First-principles data

1. Al₂NP (R3m, No. 160), +1.6% uniaxial strain along [1-100], other dimensions held: HSE06 calculated band gap 0.2 eV
2. Nb₄AsP₃ (Pmm2, No. 25): rSCAN calculated band gap 0.0 eV
3. Cs2CO3 (P63/mcm), on the lattice of Tl2CO3: r2SCAN calculated band gap 3.8 eV
4. In₂AlGaAsSb₃ (Amm2, No. 38), +3.6% shear strain between [001] and [010]: HSEsol (remark: doubtful: the step to a band edge, which was taken from another method's bands, may not hold here) calculated band gap 0.0 eV
5. RuFe₃C₄ (R3, No. 146): GW (G0W0@PBE) calculated band gap 0.3 eV
6. SnTiO₂Te (Pmm2, No. 25), at 5 GPa: LAK calculated band gap 0.0 eV
7. cotunnite hafnium oxide (Pnma, No. 62), +2% biaxial strain in the (010) plane: PBEsol calculated band gap 3.1 eV [experiment: unstrained HfO2 (amorphous): band gap = 5.7 eV (electron energy loss spectroscopy)]
8. wolframite-type scandium tantalate, -0.8% biaxial strain in the (100) plane: vdW-DF-cx calculated band gap 4.1 eV
9. PZT 50/50 (Pb₂ZrTiO₆) (P4mm, No. 99), -3% biaxial strain in the (001) plane: HSE06 calculated band gap 3.0 eV
10. Ga₂TeS (P4/mmm, No. 123), at 1 GPa: LDA calculated band gap 0.0 eV
11. WGeSi (Cm, No. 8), +3% uniaxial strain along [010]: r2SCAN calculated band gap 0.0 eV
12. Ag₃Cu₃SnSb (Pmm2, No. 25), at 16 GPa: PBE calculated band gap 0.0 eV
13. SnSi4Ge5 (I-4): HSEsol calculated band gap 1.0 eV
14. NbWC₂ (P6̄m2, No. 187): PBEsol calculated band gap 0.0 eV
15. Sc₆InN₇ (R3̄m, No. 166): PBEsol calculated band gap 0.2 eV
16. sodium silicide (NaSi) (C2/c, No. 15): PBE calculated band gap 1.1 eV
17. Ag2ZnO2 (P21/c), on the lattice of Na2ZnO2: HSE06 calculated band gap 0.4 eV
18. manganese sulfide (MnS) (I4̄m2, No. 119), +2% biaxial strain in the (001) plane: PBE calculated band gap 1.2 eV
19. magnesium oxide (MgO) (Fm3̄m, No. 225), +1.6% biaxial strain in the (111) plane, other dimensions held: HSE06@PBE calculated band gap 5.8 eV [experiment: unstrained MgO (rock-salt, Fm-3m): band gap = 7.8 eV (approximate)]
20. TiPtPd₂Si₄ (Pm, No. 6), +2.25% shear strain between [010] and [001]: PBEsol calculated band gap 0.0 eV
21. LiH (Fm-3m), +3% uniaxial strain along [110], other dimensions held: PBE calculated band gap 2.9 eV
22. MgCd3S2Te2 (P3m1): PBE calculated band gap 0.3 eV
23. MnSnBi (Fmmm, No. 69), -1.5% biaxial strain in the (010) plane: r2SCAN calculated band gap 0.0 eV
24. rutile (titanium dioxide), -1.5% biaxial strain in the (001) plane: GW (G0W0@PBE) calculated band gap 3.2 eV [experiment: unstrained TiO2 (rutile, P42/mnm): band gap = 3.1 eV (bulk)]
25. In₂GaAlO₆ (R3, No. 146), +2.4% uniaxial strain along [1-100], other dimensions held: PBE calculated band gap 1.7 eV
26. InAl3O6 (R3), on the lattice of GaAl3O6: PBE calculated band gap 4.0 eV
27. Ba6AgIn (P-6m2), at 1.5 GPa: PBE+SOC calculated band gap 0.0 eV
28. 4H-silicon carbide, +1% biaxial strain in the (0001) plane: HSE06@PBE calculated band gap 3.2 eV [experiment: unstrained SiC (4H polytype, P63mc): band gap = 3.26 eV]
29. KTlCl2 (P-3m1), on the lattice of KTlBr2: GW (G0W0@PBE) calculated band gap 5.7 eV
30. Cd2BiAsS6 (P-31m): revPBE (remark: doubtful: the gap is so narrow that the bands may be crossed or inverted) calculated band gap 0.1 eV
31. NbW (Pm3̄m, No. 221): AM05 calculated band gap 0.0 eV
32. GeSi₁₅ (Amm2, No. 38), +0.5% biaxial strain in the (010) plane: GFN1-xTB (tight binding) calculated band gap 0.4 eV